First-principles data

Compound  Symmetry  System  Functional  Remark  Result  experiment
AlInO3  P6_3/mmc, No. 194  -  GGA-PBE  -  static dielectric constant 10.7  -
HfW4C5  P-6m2, No. 187  -  GGA-PBE  -  calculated band gap 0.00 eV  -
In3ScAl2N6  P31m, No. 157  -  GGA-PBEsol  -  calculated band gap 1.20 eV  -
SnGe2  P6/mmm  -  GGA-PBE  -  density of states within about 0.2 eV of the Fermi level 0.461 states/eV per atom; energy relative to the P3m1 structure 204.5 meV/atom  -
CrMoN2  P-3m1, No. 164  -2% (10-10) biaxial strain  GGA-PBE  doubtful  calculated band gap 0.00 eV  -
inverse spinel Fe3O4  -  -2.4% (001) biaxial strain  GGA-PBE  not the ground state  volume 10.8 Å³/atom  unstrained Fe3O4 (Fd-3m): volume = 10.53 Å³/atom (10 K, diffraction)
rocksalt ScN  -  -  LDA  -  volume 10.9 Å³/atom  volume = 11.39 Å³/atom (diffraction)
A15 Cr3Si  -  +1% (110) biaxial strain  PET-OMat-S (machine-learned potential)  -  volume 11.7 Å³/atom  unstrained Cr3Si (Pm-3n): volume = 11.81 Å³/atom (diffraction)